First-principles data

MACE-MPA-0 (machine-learned potential) run on V6OsGe (Pm-3), +1.5% uniaxial strain along [110] finished: volume = 13.4 Å³/atom
PBEsol run on ordered Sc0.5In0.5N (R-3m), at 4 GPa finished: volume = 11.8 Å³/atom
PBE+D3(BJ) run on tetragonal rutile SnO2, -1% biaxial strain in the (001) plane finished: volume = 12.1 Å³/atom [expt.: unstrained SnO2 (P42/mnm): volume 11.92 Å³/atom (diffraction)]
PET-OMat-S (machine-learned potential) run on TaSiCSn (Pmm2) finished: volume = 17.1 Å³/atom
r²SCAN run on TiTa2Al9 (Fmmm) finished: volume = 15.6 Å³/atom
PBEsol run on NbTaNa2O6 (R3) finished: volume = 11.9 Å³/atom
PBE run on ZrTaCoSi2 (I-4m2), -2% biaxial strain in the (001) plane finished: volume = 15.7 Å³/atom
PET-OMAD-S (machine-learned potential) run on BiNaK2F6 (P4/mmm), at 6 GPa finished: volume = 16.5 Å³/atom
PBEsol run on Nb2TaZrN4 (Pmm2), -2% biaxial strain in the (001) plane finished: volume = 10.5 Å³/atom
PET-OMAD-S (machine-learned potential) run on ordered Sc0.6Ga0.4N (C2/m) finished: volume = 10.5 Å³/atom
PET-MAD-S 1.6 (machine-learned potential) run on rock salt CaO (Fm-3m) finished: volume = 13.8 Å³/atom [expt.: volume 13.92 Å³/atom (300 K, diffraction)]
PBEsol run on PtNiCu2 (R3m) finished: volume = 12.2 Å³/atom